DFT results

[GGA-PBEsol] PdAg3 (space group Cmmm): DOS near EF (about ±0.2 eV) = 0.327 states/eV per atom
[r2SCAN meta-GGA] orthorhombic Ti₃SiO₄ (space group Imm2): DOS near EF (about ±0.2 eV) = 0.362 states/eV per atom
[DFT-LDA] fct PtFe, +1.5% biaxial strain in the (001) plane: DOS near EF (about ±0.2 eV) = 0.706 states/eV per atom, Fermi-surface average of vF = 4.688 10⁵ m/s, spin polarization near EF = -26.17 %, maximum local spin moment = 2.721 μB, energy difference ΔE with respect to the unstrained lattice = 6.190 meV/atom, mean biaxial stress (tension positive) = 5.020 GPa [observed: PtFe (P4/mmm): ordered moment = 2.8 μB (for Fe, by neutron diffraction, on a bulk sample)]
[r2SCAN meta-GGA] tetragonal Pd₂PrSb₂ (space group I4/mmm): DOS near EF (about ±0.2 eV) = 1.004 states/eV per atom, spin polarization near EF = 65.70 %, maximum local spin moment = 2.332 μB
[GGA-PBE] tetragonal WHfO₄ (space group P4/mmm): DOS near EF (about ±0.2 eV) = 0.693 states/eV per atom
[GGA-PBEsol] orthorhombic Mo₃VP₄ (space group Pmm2), +1% uniaxial strain along [001]: DOS near EF (about ±0.2 eV) = 0.561 states/eV per atom
[GGA-PBE] RhCo (space group R-3m), at 4.5 GPa: DOS near EF (about ±0.2 eV) = 1.495 states/eV per atom, Fermi-surface average of vF = 3.652 10⁵ m/s, spin polarization near EF = -16.03 %, maximum local spin moment = 1.754 μB
[GGA-PBE] cubic W₇Ru (space group Im3̄m), +1.6% uniaxial strain along [111], other dimensions held: DOS near EF (about ±0.2 eV) = 0.692 states/eV per atom
[optB86b-vdW] HfZr3Si2Ge2 (space group Pm), on the lattice of HfTi3Si2Ge2: DOS near EF (about ±0.2 eV) = 0.203 states/eV per atom
[revPBE] Ba2NbSnO6 (space group P4/mmm), +1.5% biaxial strain in the (001) plane: DOS near EF (about ±0.2 eV) = 0.107 states/eV per atom
[GGA-PBEsol] Ti3V2N5 (space group R-3m), at 5 GPa (remark: doubtful): DOS near EF (about ±0.2 eV) = 0.483 states/eV per atom
[GGA-PBEsol] C15 TaV2 (space group Fd-3m), +2% uniaxial strain along [001]: DOS near EF (about ±0.2 eV) = 1.450 states/eV per atom, energy difference ΔE with respect to the unstrained lattice = 2.257 meV/atom, uniaxial stress σ (positive in tension) = 2.792 GPa
[r2SCAN meta-GGA] orthorhombic Ta₂ZrSi₂Ge (space group Cmmm), at 15 GPa: DOS near EF (about ±0.2 eV) = 0.401 states/eV per atom
[DFT-LDA] trigonal ReMoSSe₃ (space group P3m1): DOS near EF (about ±0.2 eV) = 0.581 states/eV per atom
[revPBE] monoclinic Ni₅Fe₂ (space group C2/m), +4.5% biaxial strain in the (001) plane, other dimensions held: DOS near EF (about ±0.2 eV) = 1.129 states/eV per atom, spin polarization near EF = -69.94 %, maximum local spin moment = 2.838 μB
[GGA-PBE] TiYAl2O6 (space group R32): DOS near EF (about ±0.2 eV) = 0.266 states/eV per atom, spin polarization near EF = 100 %, maximum local spin moment = 1.090 μB